Calculated properties

Ti4C3N (Pm-3m, cubic), chlorine-on-carbon substitution, 1 in 12 by DFT (LDA) -> electronic DOS in a window of about ±0.4 eV centered on the Fermi energy 0.279 states/eV per atom
AlInSc2N4 (I-4m2, tetragonal), cadmium-on-scandium substitution (site 1 of 2), 1 in 8 by DFT-HSE06 -> calculated ε(lowest unoccupied) − ε(highest occupied) 0.000 eV, max. atomic spin moment m_s 0.092 μB
ZrSnSe4 (P2/m), sheet, 1 layer by rVV10 (remark: doubtful: it includes the strain energy of another functional's geometry) -> formation enthalpy -0.63 eV per atom
6H-cadmium(II) iodide (P-3m1, trigonal), sheet, 3 layers by revPBE+D3(BJ) -> calculated direct band gap 2.727 eV; vs expt.: CdI2 (P63mc): smallest direct gap 3.8 eV (at an unstated temperature, by optical reflectivity, on a single crystal)
iron(II) aluminate spinel, gold-on-iron substitution, 1 in 4 by HSE03 -> total spin magnetic moment of the cell 3 μB, max. atomic spin moment m_s 3.858 μB
Al8P4Sb3As (R3m, rhombohedral), neutral antimony monovacancy, 32-atom cell by PBEsol+D3(BJ) (remark: doubtful) -> total spin magnetic moment of the cell 0.323 μB, max. atomic spin moment m_s 0.028 μB
MgGaAlS4 (R3m, rhombohedral) by PBE+D3(BJ) -> calculated E_gap 0.41 eV
AlInZnS4 (R3m, rhombohedral) by DFT-PBE -> softest optical mode frequency at q = 0 (negative if unstable) 56.78 cm⁻¹
GaInO3 (R3c) by r²SCAN+D3(BJ) -> calculated width of the largest electronic gap close to E_F 2.431 eV, calculated ε(lowest unoccupied) − ε(highest occupied) 2.431 eV; vs expt.: GaInO3 (β-Ga2O3 type, C2/m): band gap 3.3 eV (approximate)
GeSi2N4 (I-42d) by DFT-PBEsol -> atomic volume 10.1 Å^3/atom
HfGa2-type Al2Ti, neutral interstitial carbon, 24-atom cell, Al-rich by DFT (LDA) (remark: doubtful: it includes the strain energy of another functional's geometry) -> defect formation enthalpy ΔH_f -0.01 eV
MoSTe (P-3m1, trigonal), sheet, 3 layers by optB88-vdW (remark: doubtful) -> CBM depth below vacuum 3.66 eV
W3NbS8 (Pm, monoclinic) by rev-vdW-DF2 -> atomic volume 18.4 Å^3/atom
HgCdSe2 (P3m1, trigonal), (11-20) slab, 8.7 Å film by DFT-PBEsol -> ionisation energy 5.63 eV
TaMoS3Se (P3m1), neutral Mo-on-S antisite (site 1 of 3), 24-atom cell by rev-vdW-DF2 -> average outward displacement of the defect's nearest neighbors -0.157 Å, maximum host-atom displacement Δr_max 0.157 Å
InAlN2 (R3m), Pb substituting for Al, 1 in 7 by PBE+D3(BJ) -> max. atomic spin moment m_s 0.199 μB
Cu2HgI4 (copper mercury iodide) (P-42m, tetragonal) by DFT-PBE -> atomic volume 35.0 Å^3/atom; vs expt.: volume 32.40 Å³/atom (diffraction)
LiFeAs (lithium iron arsenide) (P4/nmm, tetragonal), (100) slab, 7.6 Å film by revPBE -> electronic DOS in a window of about ±0.2 eV centered on the Fermi energy 0.628 states/eV per atom, spin polarization near E_F -27.71 %, max. atomic spin moment m_s 2.319 μB
Pt4Pd2Ge3 (Amm2, orthorhombic) by DFT-PBE -> electronic DOS in a window of about ±0.4 eV centered on the Fermi energy 0.234 states/eV per atom
δ-hafnium mononitride, (001) slab, 6.8 Å film by WC (remark: doubtful: it includes the strain energy of another functional's geometry) -> surface energy γ 1.70 J/m²
m-hafnia, neutral oxygen monovacancy (4-fold site), 24-atom cell by DFT-PBE -> average outward displacement of the defect's nearest neighbors -0.005 Å, maximum host-atom displacement Δr_max 0.057 Å
PdPtSi (I-4m2, tetragonal), neutral silicon-on-platinum antisite, under +3% of biaxial strain in the (001) plane, 24-atom cell, from the pure elements by DFT-PBEsol -> defect formation enthalpy ΔH_f 2.00 eV
Mg2SSe (P3m1, trigonal), bismuth-on-sulfur substitution (site 1 of 2), 1 in 8 by DFT-r2SCAN -> unit-cell parameter a 4.130 Å, c lattice constant 13.60 Å, average distance from the impurity site to the 4 nearest atoms 2.787 Å, volume change per atom 3.210 %
Sn2Ge3SiN8 (Cm), neutral N vacancy (site 3 of 6), 28-atom cell by DFT-PBEsol -> average outward displacement of the defect's nearest neighbors 0.057 Å, maximum host-atom displacement Δr_max 0.233 Å